DFT results

Measurements on MoO3 (orthorhombic alpha-MoO3, Pnma) find a smallest direct gap of 3.2 eV (nanostructure, diffuse reflectance spectroscopy). Within r2SCAN, a sheet of MoO3-II [P21/m] (3 layers) is found to have a calculated Eg (direct) of 3.153 eV.
hafnium zirconium nitride (HfZr3N4) [Pm-3m, no. 221] was studied in r2SCAN, where its N(E) within ~0.4 eV of EF equals 0.320 states/eV per atom, its Hill-averaged shear modulus GH equals 160.4 GPa, its Young's modulus E in the Hill approximation equals 402.0 GPa, its mixing enthalpy with respect to Fm-3m HfN and Fm-3m ZrN equals 3.274 meV/atom, its isotropic Poisson ratio (VRH) equals 0.253 and its aggregate compressional wave velocity VP equals 7.404 km s⁻¹.
The (11-20) face of CdZnSSe [P3m1, no. 156] (4.0 Å thick) was studied in PBEsol, where its mean NN distance equals 2.331 angstrom, its film thickness t from the outermost nuclear positions equals 2.432 angstrom and its shortest interatomic contact equals 2.252 angstrom.
The (010) face of hafnium titanium germanide (HfTiGe2) [Amm2, no. 38] (5.6 Å thick) was studied in LDA, where its N(E) within ~0.2 eV of EF equals 0.867 states/eV per atom.
Si2CGe [R3m, no. 160] was studied in rev-vdW-DF2 (remark: doubtful), where its N(E) within ~0.4 eV of EF equals 0.178 states/eV per atom.
Sr replacing Ba (Sr_Ba) in barium phosphide (Ba3P) [P-31m, no. 162] (substitution level 1/18) was studied in MACE-MPA-0 (machine-learned potential), where its substitutional energy equals 0.01 eV.
The (110) face of ThSiO4 [I41/amd, no. 141] (10.1 Å thick) was studied in LDA (remark: doubtful: it includes the strain energy of another functional's geometry), where its surface formation energy equals 1.36 J m⁻².
A neutral Co vacancy defect (Vac_Co) in intermetallic CoNiCu [P3m1, no. 156] (27-atom host supercell, chemical potentials taken from the elemental phases) was studied in PBE, where its E_form equals 1.43 eV.